First-principles data

When Mo2B (I4/mcm) is measured, the volume is 12.15 Å³/atom (diffraction). MACE-MPA-0 (machine-learned potential) predicts that CuAl2-type Mo2B has a V/N of 12.0 Å³ per atom.